When a Ge_Ga center (site 3 of 3) in Ga3Al2As2Sb3 in R3m, No. 160 (dopant: Ge, 11.1%) is calculated with GGA-PBE, the a is 4.283 Å, the lattice parameter c is 52.11 Å, the mean distance between the dopant and its 4 nearest neighbours is 2.704 Å and the ΔV_atom/V_atom is 0.922 %.
When PbCaH4 in Pmn21, No. 31 is calculated with GGA-PBEsol, the calculated band gap is 0.00 eV.
We ran GGA-PBE on the (001) surface of HfZrN2 in I41/amd (6.8 Å film) and found that its electronic DOS in a window of about ±0.2 eV centered on the Fermi energy is 0.372 states/eV per atom.
We ran r²SCAN+SOC on a neutral V_Ta center (site 2 of 2) in Ta2WMoP4 in Amm2, No. 38 (24-atom simulation cell) and found that its electronic DOS in a window of about ±0.4 eV centered on the Fermi energy is 0.345 states/eV per atom.
We ran GGA-PBE on a neutral V_C center (next to 3 Nb and 3 Ta) in TaNb2WC2 in P3m1, No. 156 (24-atom simulation cell) and found that its average nearest-neighbor outward relaxation at the defect site is 0.029 Å and its largest host-atom relaxation distance is 0.036 Å.
We ran rev-vdW-DF2 on a neutral Ge_Se center (next to 3 Ge) in GeSb2Se4 in R3m, No. 160 (28-atom cell, μ_i = μ_i(pure element)) and found that its formation energy is 1.56 eV.
We ran PBE+D3 on a (001) slab of MgO (magnesium oxide) (10.6 Å thick film) and found that its surface formation energy is 1.29 J m-2. When it is measured, the surface energy is 1.2 J/m² ((001) face, extrapolated to 0 K).
When KCaCO3F in P-6m2, No. 187 is calculated with GGA-PBEsol, the a is 5.067 Å, the lattice parameter c is 4.432 Å, the ρ_calc is 2.665 g/cm3, the mean distance to the closest neighbouring atom is 1.764 Å and the smallest interatomic separation is 1.290 Å. Measurements on KCaCO3F (P-6m2) find a = 5.097, c = 4.455 Å (293 K, diffraction).
We ran DFT-LDA on Sb substituting for Sn (4-fold site) in SnCSi in P3m1 (1 in 8) (remark: doubtful: it includes the strain energy of another functional's geometry) and found that its substitutional energy is 1.57 eV.
When a (11-20) surface slab of TiO (titanium monoxide) (~8 Å thick, outermost Ti replaced by Sn) is calculated with GGA-PBEsol, the work function φ is 3.81 eV.
We ran HSE06@PBE on a (11-20)-oriented Rb2PdC2 surface in P-3m1, No. 164 (10.7 Å thick film) and found that its electron affinity (EA) is 1.18 eV.
We ran rSCAN on a neutral Co vacancy in Co3NiSi8 in Pm-3m (24-atom cell) and found that its electronic DOS in a window of about ±0.4 eV centered on the Fermi energy is 0.259 states/eV per atom.
When the (100) surface of Co2NiSi6 in Immm (5.7 Å film) is calculated with PET-OMat-S (machine-learned potential), the surface formation energy is 1.58 J m-2.
We ran GGA-PBE on Ga4AlSb5 in R3m, No. 160 (remark: doubtful: the gap is so narrow that the bands may be inverted) and found that its CBM effective mass is 0.02 m₀.
When the (11-20) surface of WCr2P3 in P-6m2 (6.2 Å film) is calculated with GGA-PBEsol (remark: doubtful), the electronic DOS in a window of about ±0.2 eV centered on the Fermi energy is 1.017 states/eV per atom.
When a (110) slab of orthorhombic tridymite (silica) in C2221, No. 20 (4.4 Å thick film) is calculated with GGA-PBEsol, the mean distance to the closest neighbouring atom is 1.640 Å, the film thickness (nucleus to nucleus) is 2.264 Å and the smallest interatomic separation is 1.623 Å.
When O substituting for N (next to 2 Mo and 4 Ta) in TaMoN2 in Pmm2 (12.5% O) is calculated with GGA-PBE, the electronic DOS in a window of about ±0.4 eV centered on the Fermi energy is 0.428 states/eV per atom.
When Ag2AlGaTe4 in I-4 is calculated with SCAN (remark: doubtful: it includes the strain energy of another functional's geometry), the formation energy is -0.34 eV atom⁻¹.
When HfZr3Mn8 in P3m1 is calculated with SevenNet-0 (machine-learned potential), the formation energy is -0.22 eV atom⁻¹.
When an isolated sheet of 1T-PtSSe (4 layers thick) is calculated with PBE+D3(BJ) (remark: doubtful), the work function φ is 5.58 eV.
When the (001) surface of rock-salt YS in Fm-3m (21.8 Å film) is calculated with r²SCAN, the work function φ is 2.28 eV.
We ran GGA-PBEsol on V2CAs MAX phase and found that its V/N is 11.5 Å3/atom.
We ran PBE+D3(BJ) on a Sc_La center in 2H-lanthanum dibromide in P63/mmc, No. 194 (1/8 substitution) and found that its substitutional energy is 0.76 eV.
We ran MACE-MPA-0 (machine-learned potential) on BaAl5O9 in P63/mmc and found that its formation energy is -3.05 eV atom⁻¹.
When an isolated sheet of GeBi2Se2Te2 in R3m, No. 160 (2 layers thick) is calculated with DFT-LDA (remark: doubtful), the work function φ is 6.02 eV.
We ran r²SCAN on Ru2Si in Pnma, No. 62 and found that its electronic DOS in a window of about ±0.4 eV centered on the Fermi energy is 0.736 states/eV per atom.
We ran PBE+D3(BJ) on a (010)-oriented GaB2N2As surface in Cm, No. 8 (9.1 Å thick film) (remark: doubtful: it includes the strain energy of another functional's geometry) and found that its surface formation energy is -0.18 J m-2.
We ran r²SCAN+D3(BJ) on an isolated sheet of In6Te3Se2S (remark: doubtful) and found that its ionization potential (IP) is 5.85 eV.
We ran HSE on a neutral V_Ge center (site 2 of 2) in GeSi2N4 in Pm, No. 6 (28-atom simulation cell) and found that its calculated largest energy gap near the Fermi level is 2.897 eV, its calculated E_gap (HOMO-LUMO) is 0.043 eV, its total magnetization of the cell is 4 Bohr magnetons and its largest single-site spin moment (m_max) is 0.799 Bohr magnetons.
When a (11-20)-oriented Na6SbBi surface in P-6m2, No. 187 (10.7 Å thick film) is calculated with DFT-LDA, the electron affinity (EA) is 3.42 eV.
When SnPtS2Se2 in Pm, No. 6 is calculated with PBE+D3(BJ) (remark: doubtful: the gap is so narrow that the bands may be inverted), the CBM effective mass is 0.66 m₀.
We ran PET-OMAD-S+D3(BJ) (machine-learned potential) on GaAl3P2Sb2 in R3m, No. 160 and found that its C44 is 27.59 GPa.